* titanium vanadium nitride (Ti₅VN₈) (space group F4̄3m, #216): r²SCAN theoretical band gap 0.00 eV
* ThB2 (space group P6/mmm): r²SCAN theoretical band gap 0.00 eV
* zircon (ZrSiO₄): DD-r2SCANH with spin-orbit coupling theoretical band gap 7.71 eV [experiment: band gap = 6.5 eV (body-centred tetragonal, approximate)]
* orthorhombic CuGeO3 (space group Pmma): r²SCAN theoretical band gap 1.72 eV [experiment: optical gap = 3.5 eV (roughly, at an unstated temperature, from the absorption edge)]
* O-form phosphorus pentoxide: HSE06 theoretical band gap 7.63 eV [experiment: P2O5 (amorphous): optical gap = 8.6 eV (UV absorption edge)]
* barium vanadium fluoride (BaV₂F₁₂) (space group Fd3̄, #203): r2SCAN0 theoretical band gap 6.47 eV
* sodium calcium antimonide (NaCaSb) (space group P6̄2m, #189): HSE06 theoretical band gap 1.49 eV
* bismuth cadmium gold sulfide (BiCd₂AuS₄) (space group Cmmm, #65): HSE06 theoretical band gap 0.00 eV
* ScNbO₄ (scandium niobate) (space group I4₁md, #109): r²SCAN theoretical band gap 3.15 eV [experiment: ScNbO4 (monoclinic wolframite-type, P2/c): band gap = 4.8 eV (powder, UV-vis diffuse reflectance)]
* gold ruthenium oxide (Au₂RuO₅) (space group P1, #1): r²SCAN theoretical band gap 0.78 eV
* PtVSbS₆ (space group P2/c, #13): r2SCAN+rVV10 theoretical band gap 0.32 eV
* aluminum titanium sulfide (Al₂TiS₄) (space group Pnma, #62): r2SCAN+rVV10 theoretical band gap 0.32 eV